DFT results

formula & symmetry & system & functional & result & expt. \\
\hline
HfS3 & P21/m & Bi substituting for Hf, 1 in 8 & DD-r2SCANH & calculated largest gap near E$_F$ 1.379 eV; total spin moment per cell 0.999 Bohr magnetons; highest spin magnetic moment among all atomic sites 0.153 Bohr magnetons & undoped HfS3 (monoclinic P2_1/m, P21/m): band gap = 2.45 eV (single crystal, UV-VIS absorption) \\
arsenic(III) oxide (As$_2$O$_3$) & - & point defect Ge$_{\mathrm{As}}$ (site 2 of 2) in a sheet, sublattice concentration 1/8 & hybrid DFT (HSE06) & calculated largest gap near E$_F$ 2.556 eV; calculated highest occupied to lowest unoccupied eigenvalue gap 2.236 eV; total spin moment per cell 1 Bohr magnetons; highest spin magnetic moment among all atomic sites 0.149 Bohr magnetons & - \\
Ta$_3$WMo$_2$ & No. 65 & - & HSEsol+SOC & electronic density of states near the Fermi level (within about 0.2 eV) 0.638 states/eV per atom & - \\
Ni3Al & Pmmn & (001) surface, 4.3 Å film & hybrid DFT (HSE06) & calculated energy gap 0.00 eV & bulk Ni3Al (phase not stated): band gap = 0 eV (metallic, no gap) \\